Calculated properties

RPBE predicts that TiIr₃O₈ in Cmmm (remark: doubtful: it includes the strain energy of another functional's geometry) has a heat of formation of -1.14 eV/atom. AM05 predicts that ZrN in P6₃/mmc (uniaxially strained by +0.5% along [0001]) has an electronic density of states near the Fermi level (within about 0.2 eV) of 0.269 states/eV per atom. PBEsol predicts that cubic SrTiO3 in Pm-3m has a heat of formation of -3.24 eV/atom. Experiment gives it a formation enthalpy of -1671 kJ/mol (298 K, Kubaschewski's thermochemical tables). PBE predicts that Li6ZnO4 in P42/nmc (+0.5% biaxial strain in the (001) plane) has an E_strain of 0.153 meV/atom and an average in-plane stress (tensile positive) of 0.985 GPa. PBEsol gives Li₂CoNiO₄ in C2/m a calculated density of 5.016 g/cc, an average distance from each atom to its closest neighbor of 1.936 Å, a unit-cell edge length a of 9.384 Å, a cell length b of 2.812 Å, a unit cell dimension c of 4.972 Å and a cell angle beta (conventional cell) of 99.40 deg. LDA predicts that MnCoNi2 in Pmmm (+1.5% uniaxial strain along [010], other dimensions held) has a magnetic moment of 1.39 Bohr magnetons per atom. PET-MAD-S 1.6 (machine-learned potential) predicts that InGaN₂ in P3m1 (uniaxially strained by +2.4% along [11̄00]) has a mean atomic volume of 13.6 Å³ per atom. r²SCAN predicts that Cu₃AsSe₂S₂ in Cmm2 has a calculated density of 5.142 g/cc, an average distance from each atom to its closest neighbor of 2.342 Å, a unit-cell edge length a of 7.598 Å, a cell length b of 7.655 Å, a unit cell dimension c of 5.415 Å and a ⟨dNN⟩ (As site, 4-fold coordination) of 2.396 Å.